{"compound": "Sc3TiN4", "space_group": "Cmmm, orthorhombic", "method": "r2SCAN meta-GGA", "average volume per atom [Å³ per atom]": 10.8}
{"compound": "Sr3FeO6", "space_group": "P21/c, monoclinic", "method": "r2SCAN meta-GGA", "average volume per atom [Å³ per atom]": 14.0}
{"compound": "ordered MgTe0.8Se0.2", "space_group": "P3m1, trigonal", "method": "r²SCAN+rVV10", "average volume per atom [Å³ per atom]": 31.9}
{"compound": "Co13Pd3", "space_group": "Amm2, orthorhombic", "method": "r2SCAN meta-GGA", "average volume per atom [Å³ per atom]": 11.6}
{"compound": "TlAsO2", "space_group": "Cc", "method": "r2SCAN meta-GGA", "average volume per atom [Å³ per atom]": 19.5}
{"compound": "YCo2Si", "space_group": "Cmcm, orthorhombic", "method": "r2SCAN meta-GGA", "average volume per atom [Å³ per atom]": 15.4}
{"compound": "Fe7SnN2", "space_group": "P4/mmm, tetragonal", "method": "r2SCAN meta-GGA", "average volume per atom [Å³ per atom]": 11.5}
{"compound": "LiNi2O4", "space_group": "Imma, orthorhombic", "method": "r²SCAN+U", "average volume per atom [Å³ per atom]": 9.2}
{"compound": "MoPt2Si3", "space_group": "Pmc21, orthorhombic", "method": "r2SCAN meta-GGA", "average volume per atom [Å³ per atom]": 14.7, "observed": "volume = 14.57 Å³/atom (293 K, diffraction)"}
{"compound": "AgSbS", "space_group": "Pnma, orthorhombic", "method": "HSE06 hybrid DFT", "average volume per atom [Å³ per atom]": 27.4}
{"compound": "Fe2Co2Al7", "space_group": "C2/m, monoclinic", "method": "r2SCAN meta-GGA", "average volume per atom [Å³ per atom]": 13.2}
{"compound": "LiMnVO4", "space_group": "Cmcm, orthorhombic", "method": "r²SCAN+U", "average volume per atom [Å³ per atom]": 11.3, "observed": "volume = 11.45 Å³/atom (297 K, diffraction)"}
{"compound": "Hg2Cd2ZnTe5", "space_group": "C2, monoclinic", "method": "r²SCAN+rVV10", "average volume per atom [Å³ per atom]": 33.2}
{"compound": "K2S3", "space_group": "Cmc21, orthorhombic", "method": "r2SCAN meta-GGA", "average volume per atom [Å³ per atom]": 27.3, "observed": "volume = 27.08 Å³/atom (diffraction)"}
{"compound": "Fe3Ga2", "space_group": "R-3m, rhombohedral", "method": "r2SCAN meta-GGA", "average volume per atom [Å³ per atom]": 13.7}
{"compound": "As2TeS2", "space_group": "C2, monoclinic", "method": "r²SCAN+rVV10", "average volume per atom [Å³ per atom]": 25.1}
{"compound": "Ti2Ni2Be15", "space_group": "R-3m, rhombohedral", "method": "r2SCAN meta-GGA", "average volume per atom [Å³ per atom]": 9.0}
{"compound": "Sr3N2", "space_group": "Ia-3, cubic", "method": "r2SCAN meta-GGA", "average volume per atom [Å³ per atom]": 23.0}
{"compound": "BaIn4Te7", "space_group": "Pmn21", "method": "HSE06 hybrid DFT", "average volume per atom [Å³ per atom]": 39.5}
{"compound": "MnCo2Al4", "space_group": "I4/mmm, tetragonal", "method": "r2SCAN meta-GGA", "average volume per atom [Å³ per atom]": 12.6}
{"compound": "CeCr2Si2C", "space_group": "P4/mmm, tetragonal", "method": "r2SCAN meta-GGA", "average volume per atom [Å³ per atom]": 14.3, "observed": "volume = 14.20 Å³/atom (diffraction)"}
{"compound": "VCrGeC", "space_group": "P-3m1, trigonal", "method": "r2SCAN meta-GGA", "average volume per atom [Å³ per atom]": 11.9}
{"compound": "ZrNbGa", "space_group": "P63/mmc, hexagonal", "method": "r2SCAN meta-GGA", "average volume per atom [Å³ per atom]": 18.3}
{"compound": "orthorhombic CoTe2", "method": "r2SCAN meta-GGA", "average volume per atom [Å³ per atom]": 22.4, "observed": "volume = 21.60 Å³/atom (diffraction)"}